Simulation summary

PBE predicts that MgZnSe2 (P3m1) has a volume of 25.2 Å³ per atom.
MACE-MPA-0 (machine-learned potential) predicts that WCu (P4/nmm) has a volume of 14.0 Å³ per atom.
Experiment gives BaTe (Fm-3m) a volume of 42.62 Å³/atom (diffraction). r2SCAN predicts that rock-salt BaTe (Fm-3m) has a volume of 44.3 Å³ per atom.
PBEsol gives TaWMoN3 (P-6) a volume of 10.9 Å³ per atom.
PBEsol gives BaHfO2S (P4/mmm) a volume of 17.9 Å³ per atom.
PBE predicts that WTiO4 (I-4m2) (biaxially strained by +2% in the (001) plane) has a volume of 11.6 Å³ per atom.
In experiments on unstrained Ca2ZnN2 (I4/mmm), the volume is 16.26 Å³/atom (diffraction). PET-MAD-S 1.6 (machine-learned potential) predicts that Ca2ZnN2 (I4/mmm) (+2.4% uniaxial deformation along [110]) has a volume of 16.2 Å³ per atom.
Experimentally, Pt (Fm-3m) has a volume of 15.09 Å³/atom (diffraction). PBE gives Pt a volume of 15.6 Å³ per atom.
Experiment gives unstrained LaGaO3 (Pnma) a volume of 11.78 Å³/atom (diffraction). PBE predicts that LaGaO3 (Imma) (-1.5% uniaxial deformation along [001]) has a volume of 12.1 Å³ per atom.
SevenNet-l3i5 (machine-learned potential) predicts that MgCu3S4 (P4mm) (at 8 GPa) has a volume of 15.9 Å³ per atom.
CHGNet 0.3.0 (machine-learned potential) predicts that Sr2TiCoO6 (P4/mmm) (+4.5% uniaxial deformation along [001]) has a volume of 12.1 Å³ per atom.
WC gives SnMoO4F2 (Pmmm) (at 4 GPa) a volume of 15.0 Å³ per atom.
LDA gives InAl7 (R-3m) a volume of 17.1 Å³ per atom.
SevenNet-l3i5 (machine-learned potential) predicts that ZrNbC2 (R-3m) has a volume of 12.2 Å³ per atom.
r2SCAN predicts that CrBC (P-6m2) has a volume of 7.4 Å³ per atom.
PET-OMat-S (machine-learned potential) predicts that MgPt (P2_13) has a volume of 16.5 Å³ per atom.
PET-OMAD-S (machine-learned potential) gives Y2InGaO6 (P-6m2) (biaxially strained by +1% in the (0001) plane) a volume of 13.3 Å³ per atom.
PET-OMAD-S+D3(BJ) (machine-learned potential) gives ScInO3 (R3c) (-1.5% biaxial strain in the (10-10) plane) a volume of 11.8 Å³ per atom.
PBE predicts that Hf5CN4 (C2/m) (-1% uniaxial strain along [010]) has a volume of 11.8 Å³ per atom.
PBE gives SiWO5 (I4mm) (under 1.5 GPa pressure) a volume of 14.9 Å³ per atom.
PBEsol gives Hg2SSe (P3m1) a volume of 27.3 Å³ per atom.
r²SCAN+D4 gives Mg3ZnO4 (Cmmm) a volume of 9.3 Å³ per atom.
MACE-MPA-0 (machine-learned potential) gives Sc4GaN5 (R-3m) a volume of 11.1 Å³ per atom.
In experiments on CuInW2O8 (C2/c), the volume is 11.68 Å³/atom (diffraction). PET-OMAD-S (machine-learned potential) predicts that CuInW2O8 (C2/c) has a volume of 11.5 Å³ per atom.
PBEsol gives MgZnSSe (P3m1) (+1.6% uniaxial deformation along [0001]) a volume of 22.7 Å³ per atom.
PBEsol gives HfZrS4 (P-4m2) a volume of 19.8 Å³ per atom.
Experiment gives NiFe (P4/mmm) a volume of 11.49 Å³/atom (diffraction). MEAM (force field) gives L10 NiFe (P4/mmm) (P4/mmm starting geometry) a volume of 11.5 Å³ per atom.
Experiment gives FeCl2 (R-3m) a volume of 21.91 Å³/atom (diffraction). rev-vdW-DF2 gives FeCl2 (C2/m) (remark: not the ground state) a volume of 20.6 Å³ per atom.
PET-MAD-S 1.6+D3(BJ) (machine-learned potential) gives Be4I5Br3 (P1) (under 1 GPa pressure) a volume of 29.2 Å³ per atom.
PET-OMAD-S (machine-learned potential) predicts that HfZr2TiO8 (P-42m) (at 5 GPa) has a volume of 10.4 Å³ per atom.
PBEsol gives NbRuCoAl (P4mm) (-1% uniaxial deformation along [001]) a volume of 13.5 Å³ per atom.
PBE predicts that CdZnSeTe (R3m) has a volume of 29.6 Å³ per atom.